crystal, symmetry, case, theory, remark, result, experimental value
RuRh(001), "C2/m, no. 12", t_film = 16.5 Å, r2SCAN+rVV10, -, work function φ 5.1 eV, -
SnSi3(11-20), "P3m1, no. 156", 10.0 Å film with H-terminated surfaces, DFT-LDA, -, ionization energy 4.7 eV, -
MoSeTe, "P6_3mc, no. 186", -, PBE+D3(BJ), -, minimum optical phonon frequency ω_min at the Γ point (imaginary modes negative) 31.32 cm⁻¹, -
Al8P6SbAs, R3m, -, PET-OMAD-S (machine-learned potential), -, compression modulus 76 GPa, -
alpha-Cs3Sb2Cl9, "P321, no. 150", "As(Sb) center, substitution level 1/4", DFT-LDA, -, substitution energy E_sub 0.3 eV, -
GaSc2N3, "P-3m1, no. 164", "Sn(Ga) center, substitution level 1/4", DFT-LDA, doubtful: it includes the strain energy of another functional's geometry, substitution energy E_sub 1.3 eV, -
W2CoB2(100), "Immm, no. 71", t_film = 9.5 Å, GGA-PBEsol, -, average nearest-neighbour interatomic distance 2.048 Å; z_max − z_min of the slab's atomic positions 7.895 Å; smallest interatomic separation 1.751 Å, -
Sn, Fm-3m, "(111) surface, 8.4 Å film", r²SCAN, -, surface energy per unit area 0.3 J m⁻², Sn (phase not stated): mean surface energy 0.68 J/m² (at melting point)
rock-salt ScP(110), "Fm-3m, no. 225", t_film = 3.7 Å, GGA-PBEsol, -, average nearest-neighbour interatomic distance 2.486 Å; z_max − z_min of the slab's atomic positions 2.061 Å; smallest interatomic separation 2.486 Å, -
Sr2HfRuO6(100), "I4/m, no. 87", t_film = 5.6 Å, GGA-PBEsol, -, largest on-site spin moment 0.858 Bohr magnetons, -
NiSi2, Fm-3m, -, r²SCAN, -, volume 13 A^3/atom, volume 13.17 Å³/atom (diffraction)
paraelectric LiTaO3, -, -, SevenNet-0 (machine-learned potential), -, heat of formation -2.7 eV atom⁻¹, "LiTaO3 (hexagonal, R3c): formation enthalpy -1419.2 kJ/mol (298 K)"